Computed values

[PBE] IrIn6Si2O8 (Fm-3m), constrained to the IrIn6Ge2O8 lattice (remark: doubtful): N(E) within ~0.4 eV of E_F = 0.139 states/eV per atom
[PBE] cubic perovskite PbTiO3, input space group Pmmm, No. 47: volume per atom = 12.6 Å^3/atom [observed: PbTiO3 (P4mm): volume 12.68 Å³/atom (298 K, diffraction)]
[rVV10] W7Mo (P-4m2): N(E) within ~0.2 eV of E_F = 0.386 states/eV per atom
[PBEsol] InAl2PAs2 (I-4m2), at 1 GPa: volume per atom = 23.3 Å^3/atom
[PBE+D3(BJ)] In3TeSeS (Cm), at 1.5 GPa: volume per atom = 29.0 Å^3/atom
[MACE-MPA-0 (machine-learned potential)] Th2SbO2I (P4mm): E_f = -2.54 eV/atom
[PET-OMat-S (machine-learned potential)] ScHfCo2 (Fm-3m): volume per atom = 15.5 Å^3/atom
[HSE06@PBE] BaCdF2Cl2 (R-3m), constrained to the BaHgF2Cl2 lattice: computed minimum direct energy gap = 5.162 eV
[PBEsol] TiHfCSi (R3m): wavenumber of the lowest-lying optical phonon at the Brillouin zone centre (negative if imaginary) = 166.5 cm⁻¹
[PBE] Sn2CSi (R3m), (0001) plane strained biaxially by +1%, remaining dimensions unchanged: N(E) within ~0.2 eV of E_F = 0.199 states/eV per atom, average Fermi velocity = 3.775 10⁵ m/s, strain energy per atom = 1.770 meV per atom, average of the two in-plane principal stresses (tension taken as positive) = 1.518 GPa
[r²SCAN+rVV10] Pb2BiNbO6 (Pmm2): E_f = -1.81 eV/atom
[AM05] FeSi-type RuSi: bulk modulus B_0 = 240 GPa
[GFN1-xTB (tight binding)] zinc-blende GaP, [110]–[001] shear strain: +3%: strain energy per atom = 3.092 meV per atom, shear component of the stress tensor = 1.480 GPa
[PBE+U] RbCoFeF6 (C2/m): lattice parameter along the a axis = 12.97 Å, b-axis lattice constant = 7.329 Å, lattice parameter c = 7.494 Å, angle β between the conventional lattice vectors a and c = 125.3 degrees
[rigid-ion Morse (force field)] ZrTi3O8 (C222), +1.2% equibiaxial strain in (100): volume per atom = 12.3 Å^3/atom
[PBE] Hf2Zr2CN2 (R3m), +1.5% biaxial strain in the (0001) plane: volume per atom = 14.2 Å^3/atom